Computed values

Formula, Space group, Theory, Average volume per atom [Å³/atom], experiment
K₂SiAs₂, Ibam, r²SCAN, 29.6, -
lanthanum dioxymonocyanamide, Fmm2, r²SCAN, 15.6, -
TlKRb₂Cl₄, R3̄m, r2SCAN+rVV10, 28.1, -
VTaH₃, Cmme, r²SCAN, 8.0, -
TlHBr₂, I4/mcm, r2SCAN+rVV10, 26.8, -
CdGeTe₂, R3̄m, HSE06+D3, 25.8, -
BaMg2Ag4Ge2, P4/mmm, GGA-PBEsol, 20.2, -
InCuGe₂P₄, I4̄, r²SCAN, 20.6, -
Zn₂Cu₂Ca₃P₄, P3̄m1, r²SCAN, 18.6, volume = 18.71 Å³/atom (diffraction)
ScCuCs₂Cl₆, Fm3̄m, HSE, 27.1, -
Pb₅Tl₂Zr₂C, P3̄m1, r²SCAN, 25.4, -
PtLi₂Si₂, I4₁/amd, r²SCAN, 14.5, -